C12H14BiBr5N2 (P21): theory against experiment

Volume. Calculations give 13.87 Å³/atom with r²SCAN+rVV10. In the lab it is 14.14 Å³/atom (293 K, diffraction).